At the DFT (LDA) level, Ni₂SnZr [No. 225] shows a volume of 14.7 Å³/atom. As measured, it has a volume of 15.45 Å³/atom (diffraction).
At the DFT (r2SCAN) level, Au [No. 225] shows a bulk modulus of 153 GPa. When Au (Fm-3m) is measured, the bulk modulus is 169 GPa (298 K).
According to BEEF-vdW, NdB6 [Pm-3m] has a bulk modulus of 175 GPa. Experiment gives NdB6 (Pm-3m) a bulk modulus of 205 GPa (single crystal, 200 K, ultrasonic).
According to r²SCAN+rVV10 with independent particles and G0W0's gap, rock-salt ClK [No. 225] (on the r2SCAN+rVV10 structure) has an electronic permittivity of 2.19. Experimentally, ClK (Fm-3m) has an electronic permittivity of 2.13 (NaCl type).
At the DFT (r2SCAN) level, Heusler InPd₂Zr shows a lattice constant a of 6.589 Å. Experimentally, InPd2Zr (Fm-3m) has a = 6.536 Å (polycrystal, powder XRD).
According to AM05, AlGeNa [No. 129] has a volume of 21.1 Å³/atom. Measurements on it find a volume of 21.46 Å³/atom (diffraction).
At the RPBE level, TaCl4 [C2/m] shows a volume of 36.1 Å³/atom. When it is measured, the volume is 24.57 Å³/atom (diffraction).
According to DFT (LDA), ferrosilite (FeO₃Si) [No. 61] (remark: it relaxed far from the starting structure) has a formation energy of -2.23 eV/atom. As measured, FeO3Si (Pbca) has a formation enthalpy of -1195.2 kJ/mol (ferrosilite, 298.15 K).
At the optB88-vdW level, ClH₄N phase III shows a lattice constant a of 3.822 Å.
At the vdW-DF2 level, AlB2-type TiB2 [P6/mmm] shows a lattice constant a of 3.044 Å and a lattice constant c of 3.303 Å. As measured, it has a = 3.03 Å.
At the hybrid DFT (HSE06) level, cubic CdF₂ shows a volume of 13.2 Å³/atom. Experiment gives it a volume of 13.03 Å³/atom (diffraction).
According to DFT (PBEsol), wolframite InNbO₄ has a formation energy of -2.30 eV/atom.